Calculated properties

Compound & Symmetry & Case & Theory & Result & experimental value \\
\hline
Cd2ZnSSe2 & Cmc21 & -2.4% uniaxial strain along [100] & DFT-HSE06 & theoretical band gap 1.9 eV & - \\
GeSbSe & C2/m & - & r2SCAN+D3(BJ) & a-axis length 11.62 Å; lattice parameter b 4.141 Å; c-axis lattice parameter 7.054 Å; density ρ 5.352 g/cm³; average nearest-neighbor distance ⟨d_NN⟩ 2.486 Å; lattice parameter β (conventional cell) 91.03 deg & - \\
NbRh2 & P63/mmc & on the lattice of NbCo2 & DFT-PBEsol & theoretical band gap 0.0 eV & - \\
thallium copper gallium telluride TlCuGa2Te4 & I-42m & - & DFT-PBEsol & volume 32 Å³ per atom & - \\
HfZr7C4O & R3m & - & MACE-MPA-0 (machine-learned potential) & formation energy per atom -1.0 eV atom⁻¹ & - \\
Ti3Si5C8 & P3m1 & biaxial ε_∥ = +2%, (11-20) plane & DFT-r2SCAN & volume 12 Å³ per atom & - \\
C6H4Br2O2Se & Pc & pressurized to 0.5 GPa & r2SCAN+D3(BJ) & volume 13 Å³ per atom & C6H4Br2O2Se (Pc) at ambient pressure: volume = 13.96 Å³/atom (120 K, diffraction) \\
In4BN4As & R3m & pressurized to 1 GPa & DFT (LDA) & theoretical band gap 0.0 eV & - \\